First-principles data

r2SCAN gives tetragonal SnRhIrLaP (P4/nmm, #129) a unit-cell parameter a of 4.136 Å and a c-axis lattice parameter of 11.02 Å.
PBEsol predicts that the orthorhombic W4TaTi (100) surface (Cmmm, #65) (d_slab = 8.9 Å) has an E_surf of 3.13 J/m².
PBEsol+SOC gives the (101) surface of Mn2FeB2 (P4/mbm) (5.1 Å film) a WF of 4.32 eV.
r2SCAN gives monoclinic Ti4Sb4TeSe3 (C2, #5) a mass per unit volume of 6.628 g/cm^3, a mean nearest-neighbour distance of 2.676 Å, a unit-cell parameter a of 6.718 Å, a unit-cell parameter b of 12.65 Å, a c-axis lattice parameter of 6.720 Å and a conventional unit-cell parameter β of 113.7 deg.
PBEsol gives V_P× in monoclinic AgRhP2O8 (C2/m, #12) (supercell of 36 atoms) an average nearest-neighbor outward relaxation at the defect site of -0.101 Å and a largest host-atom relaxation distance of 0.931 Å.
r2SCAN gives tetragonal Pt3Ni5Si4 (I-42m, #121) a density of states within about 0.4 eV of the Fermi energy of 0.420 states/eV per atom, a shear modulus (VRH average) of 50.50 GPa, a VRH Young's modulus of 139.7 GPa, a formation energy referenced to the I4/mmm phases of Pt2Si and Ni2Si of -27.55 meV atom⁻¹, an isotropic Poisson ratio (VRH) of 0.383 and a speed of sound (longitudinal, polycrystalline) of 5.109 km s⁻¹.
PBEsol predicts that V_As× in tetragonal Al3GaAs4 (I-42m, #121) (32-atom host supercell, chemical potentials taken from the elemental phases) (remark: doubtful) has a formation enthalpy of 3.65 eV.
PBEsol gives a (110) film of Rh8Pt (about 11 Å thick ({100} on the underlying cubic axes), with Ir for the outermost Rh) a density of states within about 0.2 eV of the Fermi energy of 1.324 states/eV per atom.
HSE06 gives the hexagonal InZnHf4C2 (11-20) surface (P-6m2, #187) (d_slab = 6.5 Å) a WF of 3.30 eV.
PBEsol predicts that V_Ba× in cubic WZnSrBaO6 (F-43m, #216) (supercell of 40 atoms) has a net spin magnetization integrated over the cell of 1.963 μB and a maximum local spin moment of 0.100 μB.
r2SCAN gives the hexagonal ZnPtSr (11-20) surface (P63/mmc, #194) (d_slab = 4.3 Å) an E_surf of 0.86 J/m².
r2SCAN+D4 gives Br substituting for S in CuBS2 (I-42d) (1 in 16) a computed largest Eg near the Fermi energy of 0.860 eV and a computed energy of the lowest unoccupied state relative to the highest occupied state of 0.030 eV. As measured, undoped CuBS2 (I-42d) has a band gap of 3.61 eV (powder, UV-Vis diffuse reflectance).
r2SCAN predicts that the cubic Nb4GeSe8 (001) surface (F-43m, #216) (d_slab = 5.2 Å) has a mean nearest-neighbour distance of 2.507 Å, a film thickness t from the outermost nuclear positions of 3.500 Å and a shortest interatomic distance d_min of 2.422 Å.
HISS gives the orthorhombic Ga5N2P2As (100) surface (Imm2, #44) (d_slab = 5.5 Å) (remark: doubtful: it includes the strain energy of another functional's geometry) an E_surf of 1.05 J/m².
WC gives Al substituting for Ge (site 2 of 3) in Y2Pt3NiGe4 (C222) (1 in 12) (remark: doubtful: it includes the strain energy of another functional's geometry) a substitutional energy of -0.82 eV.
PET-OMAD-S (machine-learned potential) gives the (010) surface of MgCdS2 (Pmc21) (14.1 Å film) an E_surf of 0.41 J/m².
PBEsol gives Zr_Ga in GaCr2C MAX phase (site fraction 1/8) a density of states within about 0.4 eV of the Fermi energy of 0.841 states/eV per atom.
WC predicts that Al (I4/mmm) has a density of states within about 0.4 eV of the Fermi energy of 0.388 states/eV per atom.
HSE06 gives trigonal InAu3Sc2 (P-3m1, #164) a density of states within about 0.4 eV of the Fermi energy of 0.401 states/eV per atom.
r2SCAN+SOC gives Si_Ga in cubic GaCa3O (Pm-3m, #221) (site fraction 1/7) (remark: doubtful: it includes the strain energy of another functional's geometry) a substitutional energy of -0.51 eV.
HSE06 predicts that the (100) surface of CrAsTe (Pca21) (12.6 Å film) has a computed band gap of 0.57 eV.
AM05 gives Na_Ca in brownmillerite-type Al2Ca2O5 (site fraction 1/8) (remark: doubtful: it includes the strain energy of another functional's geometry) a substitutional energy of 4.46 eV.
r2SCAN gives the orthorhombic Cu3AsSe4 (010) surface (Pmn21, #31) (d_slab = 13.4 Å) a computed band gap of 0.00 eV. Measurements on bulk Cu3AsSe4 (I-42m) find a band gap of 0.88 eV (298 K).
HSE06 gives the hexagonal PdZr6Te2 (10-10) surface (P-62m, #189) (d_slab = 20.0 Å) a density of states within about 0.2 eV of the Fermi energy of 0.653 states/eV per atom.
r2SCAN predicts that the rhombohedral AlCu4Pt3 (11-20) surface (R3m, #160) (d_slab = 5.4 Å) has a mean nearest-neighbour distance of 2.470 Å, a film thickness t from the outermost nuclear positions of 4.336 Å and a shortest interatomic distance d_min of 2.383 Å.
HSEsol+SOC gives the (100) surface of SiGe (Pmma) (7.8 Å film, hydrogen-capped) a computed minimum vertical band gap of 1.690 eV.
HSE06 predicts that the tetragonal AlMoHf6 (100) surface (I4/mmm, #139) (d_slab = 11.3 Å) has a density of states within about 0.2 eV of the Fermi energy of 0.641 states/eV per atom.
PBEsol predicts that the (110) surface of Ta8Cr (I4/mmm) (6.9 Å film) has a WF of 4.90 eV.
r2SCAN predicts that tetragonal CuPt4Co3 (P4/mmm, #123) has a net magnetic moment μ of 0.95 μB per atom.
r2SCAN+SOC predicts that Pb_Al (12-fold site) in tetragonal Al5RhCa (P4/mmm, #123) (site fraction 1/20) has a density of states within about 0.4 eV of the Fermi energy of 0.305 states/eV per atom.
HSE06 predicts that a (010) film of NiIrCr (approximately 8 Å thick, indexed in the unit cell of the ordered structure) has a computed band gap of 0.00 eV.
PET-OMat-S (machine-learned potential) predicts that tetragonal GaRu5Ti4 (P4/mmm, #123) has a single-crystal elastic constant C44 of 83.57 GPa, an isotropic Poisson ratio (VRH) of 0.284, a speed of sound (longitudinal, polycrystalline) of 6.211 km s⁻¹, a S-wave velocity of the polycrystalline material of 3.411 km s⁻¹ and a Debye temperature from elastic wave velocities of 464.5 K.